Task: estimate the Tersoff (force field) result for 4H-silicon carbide (initial structure: P63mc, variant 1).
Answer: cell volume per atom 9.8 Å^3/atom
In the lab, SiC (R3m) shows a volume of 10.33 Å³/atom (diffraction).

Task: estimate the PET-OMat-S (machine-learned potential) result for layered perovskite potassium tetrafluoronickelate (-1.2% (001) biaxial strain).
Answer: cell volume per atom 15.4 Å^3/atom
Measurements on unstrained K2NiF4 (I4/mmm) find a volume of 14.99 Å³/atom (diffraction).